Simulation summary

With PBE+D3(BJ), we obtain for S2Se2VZr in Pm, no. 6 (ε_[001] = +2%, uniaxial) a DOS near EF (about ±0.2 eV) of 0.473 states/eV per atom, a spin polarization around the Fermi energy of 78.23 %, a maximum site-projected spin moment of 1.096 μ_B, an energy difference ΔE with respect to the unstrained lattice of 2.557 meV atom⁻¹ and a σ_uniaxial (tensile > 0) of 2.125 GPa.

Calculations on FeNi4Se8Y in F-43m, no. 216 (pressurized to 1.5 GPa) with GGA-PBEsol yield a net spin moment of 0.01 Bohr magnetons per atom.

In experiments on CeB6 (Pm-3m), the volume is 10.14 Å³/atom (298 K, diffraction). With GGA-PBEsol, we obtain for CeB6 in Pm-3m a volume per atom of 9.8 A^3/atom.

Calculations on 2H-SnS2 in P-3m1 with PBE+D3(BJ) yield a harmonic mean of the directional hole effective masses of 0.675 m_e.

With PBE+D3(BJ), we obtain for Ga4S3Te3 in Cm, no. 8 an E_form of -0.41 eV atom⁻¹.

Calculations on Cd2SeTe in P-4m2, no. 115 with GGA-PBE yield a ρ of 5.445 g cm⁻³, a mean nearest-neighbour distance of 2.745 angstrom, an a of 4.535 angstrom, a lattice constant c of 6.396 angstrom and a Cd-site bond length averaged over the 4 nearest neighbours of 2.776 angstrom.

Calculations on AuIn2 in Fm-3m, no. 225 with GGA-PBE yield a compression modulus of 56 GPa.

With PET-OMat-S (machine-learned potential), we obtain for GaIn2N3 in Pm, no. 6 a compression modulus of 131 GPa.

Measurements on unstrained SiC (alpha, wurtzite, P63mc) find an electron mass of 0.6 m_e (300 K). Calculations on 10H-SiC in P3m1 (+1.2% uniaxial strain along [1-100]) with GGA-PBE yield a CBM effective mass of 0.49 m_e.

Calculations on B2NP in R-3m, no. 166 with GGA-PBEsol (remark: without LO-TO splitting) yield a maximum zone-center phonon frequency (no LO-TO splitting) of 776 1/cm.

With PBE+D3(BJ), we obtain for C2CsLuO6 in C2/c, no. 15 (pressurized to 10 GPa) a volume per atom of 12.4 A^3/atom.

With vdW-DF-C09, we obtain for TiMo2NbS8 in P3m1 (-1% biaxial strain in the (0001) plane) a calculated band gap of 0.00 eV.